DFT results

Measurements on CuSe2 (Pnnm) find a volume of 20.40 Å³/atom (diffraction). With r²SCAN+rVV10, we obtain for tetragonal copper selenide CuSe₂ (space group I4̄2m) (NM calculation) a mean atomic volume of 23 A^3/atom.
Calculations on Hg₂Ru₂O₇ pyrochlore with r²SCAN+rVV10 yield a formation energy per atom of -0.9 eV atom⁻¹.